When Ta5W4 (P-3m1) is calculated with PET-MAD-S 1.6 (machine-learned potential), the volume is 17 Å³/atom.

In the lab, MgSiO3 (Pbca) shows a volume of 10.43 Å³/atom (diffraction). We ran PET-OMAD-S (machine-learned potential) on MgSiO3 (magnesium metasilicate) (No. 161) and found that its volume is 8 Å³/atom.

When Pb4SrSe5 (No. 71) is calculated with r2SCAN+rVV10+SOC, the volume is 29 Å³/atom.

Experimentally, unstrained CaO (Fm-3m) has a volume of 13.92 Å³/atom (300 K, diffraction). We ran rigid-ion Morse (force field) on rock-salt CaO (Fm-3m) (+0.8% uniaxial strain along [110]) and found that its volume is 14 Å³/atom.

When unstrained CdSe (P63mc) is measured, the volume is 28.05 Å³/atom (diffraction). We ran r2SCAN on zincblende cadmium selenide (-3% [110] uniaxial strain) and found that its volume is 29 Å³/atom.

We ran rVV10 on GaInSe2I2 (No. 8) (+1.5% isotropic strain within the (010) plane) and found that its volume is 34 Å³/atom.

We ran BEEF-vdW on TiVSiC3 (No. 156) (pressure: 1.5 GPa) and found that its volume is 12 Å³/atom.

When BaPtAu4 (Cmmm) (at 4 GPa) is calculated with optB88-vdW, the volume is 21 Å³/atom.

When Nb2CuRh (C2/m) is calculated with HSE06, the volume is 15 Å³/atom.

We ran PBEsol on TiMoV2 (No. 71) and found that its volume is 14 Å³/atom.

We ran PBEsol on Zn2STe (P-4m2) (+1.6% uniaxial strain along [001]) and found that its volume is 23 Å³/atom.

We ran HISS on Ca2LaY (P4mm) and found that its volume is 41 Å³/atom.